crystal, space group, case, functional, remark, result, lab value
Al2Ga3P4Sb, #8, "Mg_Al center (next to 4 P), site fraction 1/6", SCAN+rVV10, -, theoretical widest gap near the Fermi level 0.923 eV; theoretical gap between filled and empty levels 0.000 eV, -
Sn2HfS6, #164, "Br_S center (site 1 of 3), site fraction 1/24", BEEF-vdW, -, theoretical widest gap near the Fermi level 1.062 eV; theoretical gap between filled and empty levels 0.000 eV, -
sillimanite (Al2SiO5), -, "Ge_Al center (6-fold site), site fraction 1/8", HSE06, "doubtful: a missing or small moment may come from starting with too little spin, or none", theoretical widest gap near the Fermi level 4.246 eV; theoretical gap between filled and empty levels 0.000 eV; net spin moment of the cell 0.000 μB; largest spin moment on one atom 0.000 μB, "undoped Al2SiO5 (Pnma): band gap = 9.1 eV (single crystal, XPS valence edge plus core-level electron energy loss onset)"
Li3SbNi2O6, #12, -, HSE06, -, theoretical widest gap near the Fermi level 4.405 eV; theoretical gap between filled and empty levels 4.405 eV; largest spin moment on one atom 1.724 μB, "ordered moment = 1.62 μB (for Ni, at a low temperature, by neutron diffraction, on a powder)"